Computed values

We ran HSE12s on Ni₂Co₃Pd₂ (C2/m, #12) and found that its total magnetic moment per atom is 1.2 μB/atom.
When V₄CrMn₃ (P4/mmm, #123) is calculated with PET-OMat-S (machine-learned potential), the lowest Γ-point phonon frequency excluding acoustic modes (imaginary reported as negative) is 91.81 cm^-1.
When RbAlAsH (P6₃mc, #186) is calculated with LDA (remark: doubtful: it includes the strain energy of another functional's geometry), the heat of formation is -0.5 eV/atom.
We ran r2SCAN on Mo₈Ru (I4/mmm, #139) and found that its atomic volume is 15 A^3/atom.
We ran r2SCAN+rVV10 on SnPt₂MoS₈ (P2/m, #10) and found that its atomic volume is 20 A^3/atom.
When Ni₄AuIn (C2/m, #12) is calculated with MACE-MPA-0 (machine-learned potential), the atomic volume is 14 A^3/atom.
We ran HISS on InGa₂BSb₄ (R3m, #160) and found that its density of states within about 0.2 eV of the Fermi energy is 0.028 states/eV per atom.
When HfTeHI (R3m, #160) (shear strain of +6.75% between the [1-100] and [0001] directions) is calculated with rVV10 (remark: doubtful), the me* is 0.51 m_e.
We ran LDA on Li₇Ag₂ (P-31m, #162) (remark: without LO-TO splitting) and found that its ω_max(Γ) is 422 cm^-1.
When ScGe₂BiTe₅ (P3m1, #156) is calculated with LDA, the calculated bandgap energy is 0.7 eV.
When Ti3Ru4Ge4 (Immm) (on the lattice of Hf3Ru4Ge4) is calculated with r2SCAN, the density of states within about 0.4 eV of the Fermi energy is 0.768 states/eV per atom.
We ran PET-OMat-S (machine-learned potential) on Mg₂Au₂Ga (Immm, #71) and found that its lowest Γ-point phonon frequency excluding acoustic modes (imaginary reported as negative) is 13.41 cm^-1.
When ScCoSiC (Pmc2₁, #26) is calculated with PBEsol, the atomic volume is 13 A^3/atom.
When ordered Si₀.₅Sn₀.₅ (P3m1, #156) is calculated with PBEsol, the atomic volume is 27 A^3/atom.
We ran PET-OMAD-S (machine-learned potential) on In2Si2O7 (Fd-3m) and found that its atomic volume is 10 A^3/atom. In experiments on In2Si2O7 (C2/m), the volume is 11.89 Å³/atom (300 K, diffraction).
We ran r2SCAN+D3(BJ) on HfTi₂Se₆ (P-31m, #162) (ordering with P-31m symmetry, 33% of pairs unlike) and found that its density ρ is 6.019 g cm⁻³, its mean NN distance is 2.572 Å, its lattice constant a is 6.262 Å and its unit cell dimension c is 12.16 Å.